First-principles data

With HSE06@PBE, we obtain for CsPt2Se3 (R-3m, No. 166) (+0.5% biaxial strain in the (0001) plane) a calculated bandgap energy of 1.7 eV.
Calculations on LaAlSe3 (I-4m2) with hybrid DFT (HSE06) yield a calculated bandgap energy of 0.6 eV.
With GW (G0W0@PBE), we obtain for Y3ScO6 (R3) a calculated bandgap energy of 6.2 eV.
Calculations on BaSrHf2O6 (P4/mmm, No. 123) (+4.5% shear strain between [001] and [110]) with GLLB-SC yield a calculated bandgap energy of 6.5 eV.
Calculations on ZnHfP2 (R3m, No. 160) with LAK yield a calculated bandgap energy of 0.8 eV.
Calculations on LiSbTe2 (R-3m, No. 166) with PBE+D3 yield a calculated bandgap energy of 0.7 eV.
Calculations on MnFeNiAl (F-43m, No. 216) with RPBE yield a calculated bandgap energy of 0.0 eV.
With GLLB-SC, we obtain for SrC2N2S2 (C2/c) a calculated bandgap energy of 6.3 eV.
Calculations on InAlN2 (P3m1, No. 156) (at 6 GPa) with hybrid DFT (HSE06) yield a calculated bandgap energy of 2.1 eV. In the lab, Al0.5In0.5N (alloy, wurtzite, P63mc) shows an optical gap of 2.56 eV (film, sputtered on sapphire, degenerate n-type 10^20-10^21 cm-3, Burstein-Moss shifted).
With optB86b-vdW, we obtain for La7Pd3 (P63mc, No. 186) a calculated bandgap energy of 0.0 eV. Experimentally, it has a band gap of 0 eV (a metal, no gap).
Calculations on BiTeBr (Pnma, No. 62) with HSE06@PBE yield a calculated bandgap energy of 1.8 eV. When BiTeBr (P3m1) is measured, the band gap is 0.54 eV.
Calculations on Ge13Si (R3m) with PBEsol0 yield a calculated bandgap energy of 1.3 eV.
With r2SCAN+rVV10, we obtain for InAlSb2 (P3m1) a calculated bandgap energy of 0.9 eV.
With AM05, we obtain for SrMnO3 (C2221) (remark: not the ground state) a calculated bandgap energy of 0.4 eV. Experiment gives SrMnO3 (4H hexagonal perovskite, P63/mmc) a band gap of 2.5 eV (film, UV-Vis transmission).
Calculations on MgZn7O8 (Pm, No. 6) (+0.8% uniaxial strain along [010]) with r2SCAN+D3(BJ) yield a calculated bandgap energy of 1.4 eV.
Calculations on Au2PdIn3Sn6 (Cm, No. 8) (-0.75% biaxial strain in the (100) plane) with DFT-PBEsol yield a calculated bandgap energy of 0.0 eV.